Calculated properties

Crystal & Space group & System & experiment & Functional & Remark & Result \\
\hline
Pt3Cd3Ga2 & Pmm2 & - & - & SevenNet-l3i5 (machine-learned potential) & - & isotropic shear modulus μ (Hill approximation) 15.34 GPa; Young's modulus E in the Hill approximation 43.50 GPa \\
TiMoN & I41md & +1.6% biaxial strain in the (001) plane & - & GGA-PBE & - & strain along the (001) plane normal -2.066 % \\
AsH$_{2}$INa$_{2}$ & Pm & - & - & GGA-PBE & - & volumetric mass density 3.211 g/cm3; mean nearest-neighbour distance 2.208 Å; unit cell dimension a 4.999 Å; b 3.920 Å; c 6.654 Å; lattice parameter β (conventional cell) 97.76 ° \\
In$_{2}$N$_{5}$Sc$_{2}$Y & Cmcm & - & - & r2SCAN+rVV10 & - & harmonic average of the effective mass of holes over crystal directions 0.582 m_0 \\
Pb2ZrTiO6 & P4mm & -3% uniaxial strain along [110] & - & GGA-PBEsol & doubtful: it relaxed to a cell whose proportions differ from the given one's by over 8% & mean atomic volume 13.4 Å3/atom \\
Mn$_{3}$NRh & Pm$\bar{3}$m & - & - & GGA-PBE & doubtful: a missing or small moment may come from starting with too little spin, or none & enthalpy of formation -0.13 eV/atom \\
Cd$_{2}$Se$_{3}$Sn & I4/mmm & -1.2% equibiaxial strain in (100) & - & GGA-PBE & - & mean atomic volume 24.7 Å3/atom \\
Ba2HfTiO6 & Fm-3m & - & - & GGA-PBE & doubtful: it includes the strain energy of another functional's geometry & energy difference ΔE with respect to the Pmm2 ordered configuration -0.166 meV atom⁻¹ \\
PtSn4-type IrSn$_{4}$ & - & -0.75% equibiaxial strain in (001) & - & GGA-PBEsol & doubtful & D(E) averaged from about 0.2 eV below to about 0.2 eV above E$_{F}$ 0.449 states/eV per atom; strain energy 1.076 meV atom⁻¹ \\
Hf$_{3}$Mn & P4/mmm & - & - & GGA-PBE & - & D(E) averaged from about 0.2 eV below to about 0.2 eV above E$_{F}$ 1.278 states/eV per atom; average band velocity magnitude at E$_{F}$ 2.871 10⁵ m/s \\
Ba₂NdIn & Fm-3m & - & - & GGA-PBE & - & net spin moment 1.10 μB per atom \\
zinc-blende BeS & F-43m & -1% uniaxial strain along [001] & - & PBEsol+D3(BJ)-ATM & - & static relative permittivity 7.1 \\
Al2PAs & R3m & - & - & GGA-PBE & without LO-TO splitting & highest-frequency Γ mode without LO–TO splitting 409 1/cm \\
Zr2As2S & P63/mmc & - & - & GGA-PBEsol & - & mean atomic volume 21.4 Å3/atom \\
4H-strontium manganese trioxide & P6$_{3}$/mmc & -4.5% equibiaxial strain in (0001), other strain components zero & - & GGA-PBE & not the ground state & mean nearest-neighbour distance 2.021 Å; shortest O–X distance (X in the first shell) 1.851 Å; longest O bond length in the first coordination shell 1.898 Å \\
CdZnSeTe & Pm & -1% biaxial strain in the (001) plane & - & GGA-PBE & - & electron effective mass m* 0.07 m_0 \\
Pb$_{4}$S$_{2}$SnTe$_{3}$ & C2/m & +1% equibiaxial strain in (001) & - & HSE & - & calculated band gap E$_{g}$ 0.39 eV \\
H$_{3}$KMn & Pm$\bar{3}$m & - & - & r²SCAN & - & electron effective mass m* 1.39 m_0 \\
CoFeO$_{3}$ & R$\bar{3}$ & - & - & r²SCAN & doubtful: it includes the strain energy of another functional's geometry & enthalpy of formation -1.36 eV/atom \\
ordered Sn$_{0.5}$Si$_{0.5}$O$_{2}$ & I4$_{1}$md & - & - & GGA-PBEsol & - & K$_{0}$ 216 GPa \\
AlCNbTi & P$\bar{3}$m1 & [1$\bar{1}$00] axis strained uniaxially by +2.4% & - & PET-OMat-S (machine-learned potential) & - & mean atomic volume 14.6 Å3/atom \\
ZrTi2PdSi4 & Pm & +1.5% uniaxial strain along [010] & - & GGA-PBEsol & - & mean atomic volume 15.5 Å3/atom \\
GeIrPtSi & P4mm & - & - & PET-OMat-S (machine-learned potential) & - & isotropic shear modulus μ (Hill approximation) 48.56 GPa; Young's modulus E in the Hill approximation 133.8 GPa; c$_{11}$ 199.3 GPa; c$_{12}$ 187.7 GPa; c$_{13}$ 137.2 GPa; c$_{33}$ 341.7 GPa \\
WMo4As4P & Cm & +1.6% biaxial strain in the (001) plane & - & GGA-PBEsol & - & unit cell dimension a 14.62 Å; b 3.345 Å; c 6.529 Å; volumetric mass density 9.414 g/cm3; mean nearest-neighbour distance 2.495 Å; shortest P–X distance (X in the first shell) 2.442 Å \\
CN$_{3}$Nb$_{4}$ & P$\bar{3}$m1 & uniaxially strained by +1.5% along [0001], zero transverse strain & - & GGA-PBEsol & - & calculated band gap E$_{g}$ 0.00 eV \\
wurtzite indium monophosphide & P6$_{3}$mc & - & InP (F-43m): formation enthalpy -88.7 kJ/mol (298 K) & LAK & - & enthalpy of formation -0.47 eV/atom \\
ordered NbS$_{1.5}$Se$_{0.5}$ & - & ultrathin sheet, +2.4% in-plane biaxial strain & - & GGA-PBEsol & - & mean nearest-neighbour distance 2.493 Å; thickness between the outermost atoms 3.225 Å; shortest Se–X distance (X in the first shell) 2.620 Å; longest Se bond length in the first coordination shell 2.628 Å \\
AuSn$_{2}$ & Fm$\bar{3}$m & - & - & rSCAN & - & D(E) averaged from about 0.2 eV below to about 0.2 eV above E$_{F}$ 0.513 states/eV per atom \\
Sc2Fe3Ga & P63/mmc & - & - & GGA-PBE & - & mean atomic volume 14.7 Å3/atom \\
plumbous oxide & - & ultrathin sheet, +2% in-plane biaxial strain & - & PBEsol+SOC & - & calculated minimum vertical band gap 2.229 eV \\
PtSn$_{4}$ & Ccce & - & volume 23.39 Å³/atom (diffraction) & MACE-MPA-0 (machine-learned potential) & - & mean atomic volume 24.5 Å3/atom \\
CaSrPt2O6 & P-6m2 & - & - & GGA-PBEsol & - & minimum optical phonon frequency ω$_{min}$ at the Γ point (imaginary modes negative) -137.8 1/cm \\